Q: What does GGA-PBE give for antiperovskite Ca3NSb?
A: The lattice parameter a is 4.873 angstrom.
Measurements on it find a = 4.854 Å (powder X-ray diffraction).

Task: estimate the r²SCAN result for Cd6SSe5 (Cm).
Answer: lattice parameter a 22.41 angstrom, lattice parameter b 4.314 angstrom and cell length c 7.032 angstrom

Q: What does GGA-PBEsol give for HfWO4 (Pmmm)?
A: The lattice parameter a is 3.025 angstrom, the lattice parameter b is 6.820 angstrom, the cell length c is 6.836 angstrom, the theoretical density is 10.04 g cm⁻³, the average nearest-neighbor distance ⟨d_NN⟩ is 2.017 angstrom and the min. internuclear distance is 1.983 angstrom.

Q: What does GGA-PBEsol give for Zr substituting for V (next to 6 Si, 4 Ta and 2 V) in V2TaMoSi4 (Pmm2) (12.5% Zr)?
A: The lattice parameter a is 2.977 angstrom, the lattice parameter b is 7.824 angstrom, the cell length c is 4.909 angstrom, the mean dopant–neighbour distance over the 12 closest atoms is 2.835 angstrom and the relative change in mean atomic volume is 2.400 %.

Task: estimate the r²SCAN result for Pd substituting for In in InGaTe2 (R-3m) (1 in 7).
Answer: lattice parameter a 4.252 angstrom, cell length c 20.70 angstrom, mean dopant–neighbour distance over the 6 closest atoms 2.856 angstrom and relative change in mean atomic volume -2.980 %

Task: estimate the DFT-LDA result for Au substituting for Mg (14-fold site) in Li4Mg3Cd (R-3m) (8.33% Au).
Answer: lattice parameter a 4.624 angstrom, cell length c 22.77 angstrom, mean dopant–neighbour distance over the 14 closest atoms 2.945 angstrom and relative change in mean atomic volume -2.021 %

Task: estimate the GGA-PBE result for LiBiO3 (R-3c).
Answer: lattice parameter a 5.457 angstrom, cell length c 14.46 angstrom, theoretical density 7.051 g cm⁻³, average nearest-neighbor distance ⟨d_NN⟩ 1.969 angstrom and min. internuclear distance 1.926 angstrom

Q: What does GGA-PBEsol give for CdZnSnO4 (Pmma)?
A: The lattice parameter a is 6.168 angstrom, the lattice parameter b is 3.268 angstrom and the cell length c is 8.950 angstrom.

Task: estimate the GGA-PBE result for a substitutional silver impurity at the titanium site (site 1 of 3) in TaTi3Si4 (Pmmm) (site fraction 1/12).
Answer: lattice parameter a 3.649 angstrom, lattice parameter b 4.424 angstrom, cell length c 7.493 angstrom, mean dopant–neighbour distance over the 12 closest atoms 2.876 angstrom and relative change in mean atomic volume 0.921 %

Q: What does GGA-PBE give for B1 LuS?
A: The lattice parameter a is 5.384 angstrom, the theoretical density is 8.812 g cm⁻³, the average nearest-neighbor distance ⟨d_NN⟩ is 2.692 angstrom and the average distance between S and its 6 nearest neighbours is 2.692 angstrom.
As measured, LuS (Fm-3m) has a = 5.35 Å (cubic).

Q: What does GGA-PBEsol give for B substituting for C in CsCNS (Pnma) (25% B)?
A: The lattice parameter a is 7.963 angstrom, the lattice parameter b is 6.213 angstrom, the cell length c is 8.267 angstrom, the average distance from the dopant site to its nearest neighbor is 1.316 angstrom and the relative change in mean atomic volume is -0.243 %.

Task: estimate the GGA-PBE result for TiO (Pm-3m).
Answer: lattice parameter a 4.082 angstrom